formula  symmetry  lab value  theory  remark  result
orthorhombic PbBr2  -  band gap = 4.1 eV (8 K, two-photon excitation spectroscopy)  HSEsol  -  calculated band gap 3.94 eV
ScCo2  Fd-3m, No. 227  formation enthalpy = -97.5 kJ/mol (give or take 0.022, by direct synthesis calorimetry)  DFT (PBEsol)  -  energy of formation -0.37 eV per atom
X2-Y2SiO5  C2/c  refractive index = 1.8 (at 420 nm, at emission peak wavelength)  HSEsol  of the electrons alone, at long wavelengths  refractive index 1.79; birefringence 0.0231
cubic CoO  Fm-3m, No. 225  highest zone-centre phonon = 363.1 cm⁻¹ (distorted rocksalt, antiferromagnetic, single crystal, 8 K, infrared reflectivity)  DFT (PBE)  without LO-TO splitting  top optical phonon 353 cm⁻¹
Na3MoO4Cl  P4/nmm, No. 129  volume = 16.66 Å³/atom (296 K, diffraction)  PBE+U  -  volume 17.3 Å³ per atom
Nd10OSe14  I4_1/acd, No. 142  a = 15.598, c = 20.629 Å (293 K, diffraction)  DFT (PBE)  -  lattice constant c 20.849 Å
α-As2Te3  C2/m  bulk modulus = 24 GPa (powder, high-pressure X-ray diffraction)  PBE0, Reuss's bound, as under hydrostatic pressure  -  bulk modulus 11 GPa
CsCl-type LaAg  Pm-3m  -  optB88-vdW  -  energy of formation -0.30 eV per atom